DFT results

## orthorhombic Sr$_{3}$PdAs$_{4}$ (Immm, orthorhombic)
DFT (LDA) results
volume: 25.9 Å³/atom

## GaAlB2P4 (Pm), -0.8% biaxial strain in the (100) plane
DFT (LDA) results
volume: 15.2 Å³/atom

## triclinic La$_{5}$YMo$_{2}$O$_{12}$ (P1, triclinic)
DFT-r2SCAN results
remark: not the ground state
volume: 15.9 Å³/atom

## rhombohedral InGa$_{2}$B$_{2}$Sb$_{5}$ (R3m, rhombohedral), P = 1.5 GPa
DFT-HSE06 results
volume: 24.8 Å³/atom

## tetragonal Ba$_{2}$ZnCd (P4/mmm, tetragonal)
LAK results
volume: 39.3 Å³/atom

## cubic TiSi (Fm$\bar{3}$m, cubic)
DFT (LDA) results
volume: 15.6 Å³/atom

## NbIr3 (Pm-3m), +1.5% biaxial strain in the (001) plane
DFT-r2SCAN results
volume: 15.1 Å³/atom
experiment: unstrained NbIr3 (Pm-3m): volume 14.72 Å³/atom (diffraction)

## tetragonal Ca$_{4}$PbO$_{5}$ (I4/m, tetragonal)
DFT-HSE06 results
volume: 14.6 Å³/atom

## Na2In3Cl5 (C2/m)
DFT-r2SCAN results
volume: 27.7 Å³/atom

## monoclinic InAlB$_{2}$N$_{4}$ (Pm, monoclinic)
DFT-r2SCAN results
volume: 9.1 Å³/atom

## two-layer pseudowollastonite (CaSiO3) (C2/c), +1% biaxial strain in the (001) plane
DFT-PBEsol results
volume: 13.3 Å³/atom
experiment: unstrained CaSiO3 (C2/c): volume 13.27 Å³/atom (diffraction)

## rhombohedral FePd$_{3}$ (R$\bar{3}$m, rhombohedral)
MACE-MPA-0 (machine-learned potential) results
volume: 14.8 Å³/atom

## Ca2ZnO3 (P-3m1)
MACE-MPA-0 (machine-learned potential) results
volume: 12.7 Å³/atom

## orthorhombic YGa (Cmcm, orthorhombic)
DFT-PBEsol results
volume: 23.2 Å³/atom
experiment: volume 23.79 Å³/atom (diffraction)

## CsNa2RhCl6 (R-3)
DFT-PBEsol results
volume: 30.2 Å³/atom

## AlGaSb2O8 (P2), -1% biaxial strain in the (001) plane
PET-OMat-S (machine-learned potential) results
volume: 10.5 Å³/atom